At the Boltzmann equation in the hybrid HSE06 level, BeZnS2 (space group P-4m2) (temperature: 300) shows an average lattice thermal conductivity at 300 K from the Boltzmann transport equation (HSE06) of 27.92 W/mK, a smallest principal value of the lattice thermal conductivity tensor at 300 K (HSE06) of 21.1 W/mK, a ratio of κ_L along the most conductive direction to that along the least conductive at 300 K (Boltzmann transport, HSE06) of 1.48, an average phonon broadening relative to mode frequency at 300 K from the BTE with the HSE06 hybrid functional of 0.61 % and a coherence fraction κ_C/κ_L at 300 K (HSE06, BTE) of 0.24 %. According to Boltzmann equation in the hybrid HSE06, Be4CdTe5 (space group I-4m2) (temperature: 300) has an average lattice thermal conductivity at 300 K from the Boltzmann transport equation (HSE06) of 12.25 W/mK, a smallest principal value of the HSE06 BTE lattice thermal conductivity tensor at 300 K of 5.95 W/mK, a ratio of κ_L along the most conductive direction to that along the least conductive at 300 K (Boltzmann transport, HSE06) of 2.59, an average phonon broadening relative to mode frequency at 300 K from the BTE with the HSE06 hybrid functional of 0.60 % and a coherence fraction κ_C/κ_L at 300 K (HSE06, BTE) of 0.66 %. According to Boltzmann equation in the hybrid HSE06, ZnAl2SnN4 (space group I-42m) (temperature: 300, grain: 20) has an average lattice thermal conductivity at 300 K from the Boltzmann transport equation (HSE06) of 80.65 W/mK, a smallest principal value of the HSE06 BTE lattice thermal conductivity tensor at 300 K of 65.03 W/mK, a ratio of κ_L along the most conductive direction to that along the least conductive at 300 K (Boltzmann transport, HSE06) of 1.36, an average phonon broadening relative to mode frequency at 300 K from the BTE with the HSE06 hybrid functional of 0.50 %, a coherence fraction κ_C/κ_L at 300 K (HSE06, BTE) of 0.20 % and a HSE06 mean lattice thermal conductivity κ_lat at 300 K including boundary scattering in 20 nm grains of 11.5 W/mK. At the Boltzmann equation in the hybrid HSE06 level, MgO (space group Fm-3m) (temperature: 300) shows an average lattice thermal conductivity at 300 K from the Boltzmann transport equation (HSE06) of 54.30 W/mK, a smallest principal value of the lattice thermal conductivity tensor at 300 K (HSE06) of 54.3 W/mK, a ratio of κ_L along the most conductive direction to that along the least conductive at 300 K (Boltzmann transport, HSE06) of 1.00, an average phonon broadening relative to mode frequency at 300 K from the BTE with the HSE06 hybrid functional of 0.80 % and a coherence fraction κ_C/κ_L at 300 K (HSE06, BTE) of 0.43 %. As measured, MgO (Fm-3m) has a thermal conductivity of 60 W/(m K) (295 K). According to Boltzmann equation in the hybrid HSE06, CuRbO (space group I4/mmm) (temperature: 300) has an average lattice thermal conductivity at 300 K from the Boltzmann transport equation (HSE06) of 1.46 W/mK, a smallest principal value of the HSE06 BTE lattice thermal conductivity tensor at 300 K of 1.45 W/mK, a ratio of κ_L along the most conductive direction to that along the least conductive at 300 K (Boltzmann transport, HSE06) of 1.02, a HSE06 average phonon linewidth-to-frequency ratio at 300 K of 4.1 % and a relative coherence contribution to the lattice thermal conductivity at 300 K (HSE06) of 12 %. At the Boltzmann equation in the hybrid HSE06 level, zinc-blende ZnS (space group F-43m) (temperature: 300) shows an average lattice thermal conductivity at 300 K from the Boltzmann transport equation (HSE06) of 35.46 W/mK, a smallest principal value of the lattice thermal conductivity tensor at 300 K (HSE06) of 35.5 W/mK, a ratio of κ_L along the most conductive direction to that along the least conductive at 300 K (Boltzmann transport, HSE06) of 1.00, an average phonon broadening relative to mode frequency at 300 K from the BTE with the HSE06 hybrid functional of 1.90 % and a coherence fraction κ_C/κ_L at 300 K (HSE06, BTE) of 1.00 %. Experimentally, it has a thermal conductivity of 0.26 W/(cm K) (zincblende, 300 K). According to Boltzmann equation in the hybrid HSE06, AgLuBaTe3 (space group Cmcm) (temperature: 300) has an average lattice thermal conductivity at 300 K from the Boltzmann transport equation (HSE06) of 1.09 W/mK, a smallest principal value of the HSE06 BTE lattice thermal conductivity tensor at 300 K of 0.76 W/mK, a ratio of κ_L along the most conductive direction to that along the least conductive at 300 K (Boltzmann transport, HSE06) of 2.06, a HSE06 average phonon linewidth-to-frequency ratio at 300 K of 2.7 % and a relative coherence contribution to the lattice thermal conductivity at 300 K (HSE06) of 9.00 %. At the Boltzmann equation in the hybrid HSE06 level, beta-Y2Si2O7 (space group C2/m) (temperature: 300) shows an average lattice thermal conductivity at 300 K from the Boltzmann transport equation (HSE06) of 9.30 W/mK, a smallest principal value of the HSE06 BTE lattice thermal conductivity tensor at 300 K of 7.18 W/mK, a ratio of κ_L along the most conductive direction to that along the least conductive at 300 K (Boltzmann transport, HSE06) of 1.60, an average phonon broadening relative to mode frequency at 300 K from the BTE with the HSE06 hybrid functional of 1.60 % and a coherence fraction κ_C/κ_L at 300 K (HSE06, BTE) of 3.06 %. Experimentally, Y2Si2O7 (C2/m) has a thermal conductivity of 6.3 W/(m K) (polycrystal, 295 K, steady-state thermoreflectance).